First-principles data

| Compound | Symmetry | Case | Theory | Remark | Result | experiment |
|---|---|---|---|---|---|---|
| rhombohedral AsF₆K | - | uniaxially strained by +3% along [112̄0] | PET-MAD-S 1.6 (machine-learned potential) | - | V/N 14 A^3/atom | unstrained AsF6K (R-3): volume = 14.17 Å³/atom (291 K, diffraction) |
| rock-salt CTa | Fm3̄m | uniaxially strained by -2% along [111] | LAK | - | D(E) averaged from about 0.2 eV below to about 0.2 eV above E_F 0.285 states/eV per atom; Fermi-surface average of v_F 10.43 10⁵ m/s | - |
| Se₂W | - | 2D sheet, isotropic in-plane strain of +2% | PBEsol | - | mean nearest-neighbour distance 2.537 Å; thickness excluding van der Waals radii 3.301 Å; minimum first-shell distance around W 2.537 Å; first-shell W bond distance (max.) 2.537 Å | - |
| AgAl₃ | P4/mmm | under biaxial strain of -1% in the (001) plane | EAM (force field) | - | V/N 17 A^3/atom | - |
| Ge₂InSbTe₅ | Cm | under biaxial strain of +3% in the (100) plane | PBE | - | first-shell Ge bond distance (max.) 3.499 Å; out-of-plane strain ε_⊥ for the (100) orientation -0.528 % | - |
| rhombohedral AlBiO₃ | - | - | LDA | - | calculated minimum direct band gap 2.931 eV | - |
| AsIn₆Sb₅ | P3m1 | - | PBEsol+D3(BJ) | - | heat of formation 0.0 eV/atom | - |
| O₆SnSr₂Zr | I4/m | - | HSE06@PBE | - | calculated VBM–CBM gap 6.0 eV | - |
| CNTaZr | P4/mmm | uniaxially strained by +0.8% along [001] | SevenNet-l3i5 (machine-learned potential) | - | V/N 12 A^3/atom | - |
| rock-salt CaO | - | - | rSCAN | - | calculated VBM–CBM gap 4.2 eV | band gap = 6.9 eV (direct, from optical data) |
| orthorhombic GeS | - | under biaxial strain of +1.2% in the (100) plane | rev-vdW-DF2 | - | hole effective mass (harmonic mean over directions) 0.495 m_0; E_strain 1.611 meV/atom; avg. in-plane stress (+ = tension) 1.137 GPa | unstrained GeS (orthorhombic layered, Pnma): hole mass = 2.44 m_e (along c, 77 K, ARPES) |
| Ge₂Se₃Sn₂Te | Pm | - | rev-vdW-DF2 | - | wavenumber of the lowest-lying optical phonon at the Brillouin zone centre (negative if imaginary) 26.81 1/cm | - |
| bcc Ti | - | - | revPBE | - | D(E) averaged from about 0.2 eV below to about 0.2 eV above E_F 2.396 states/eV per atom; Fermi-surface average of v_F 2.863 10⁵ m/s | - |
| CdS₄SeZn₄ | R3m | uniaxially strained by -1.2% along [112̄0] | MACE-MPA-0 (machine-learned potential) | - | E_strain 0.710 meV/atom; uniaxial stress (tension positive) -0.867 GPa | - |
| NbO₈Ru₃ | Cmmm | under biaxial strain of +2% in the (100) plane | PBE | - | V/N 11 A^3/atom | - |
| VMoSe2 | P-3m1 | - | MACE-MPA-0 (machine-learned potential) | - | single-crystal elastic constant C44 131.6 GPa; isotropic Poisson ratio (VRH) 0.270 | - |
| F₆FeK₂Mg | C2/m | - | PBE | - | wavenumber of the lowest-lying optical phonon at the Brillouin zone centre (negative if imaginary) 86.50 1/cm | - |
| BVCSi | R3m | - | PBE+D3(BJ) | - | D(E) averaged from about 0.2 eV below to about 0.2 eV above E_F 0.428 states/eV per atom; Fermi-surface average of v_F 3.462 10⁵ m/s | - |
| PdTe₂ | - | 2D sheet | PBEsol | without LO-TO splitting | highest-frequency Γ mode without LO–TO splitting 226 1/cm | - |
| ClCoMgP | I4̄m2 | - | WC | not the ground state; doubtful: it includes the strain energy of another functional's geometry | heat of formation -0.4 eV/atom | - |
| Al₂GaInSe₆ | Cm | - | r²SCAN | doubtful: it includes the strain energy of another functional's geometry | heat of formation -0.8 eV/atom | - |
| rhombohedral BaO₃Ti | - | under biaxial strain of -1% in the (0001) plane | MACE-MPA-0 (machine-learned potential) | - | E_strain 2.529 meV/atom; avg. in-plane stress (+ = tension) -3.092 GPa | - |
| Co₂F₆Mg₂O | Fd3̄m | - | r²SCAN | - | largest atomic spin magnetic moment 2.740 μ_B | - |
| AgCsO | I4/mmm | - | PET-OMAD-S+D3(BJ) (machine-learned potential) | - | V/N 25 A^3/atom | volume = 26.96 Å³/atom (diffraction) |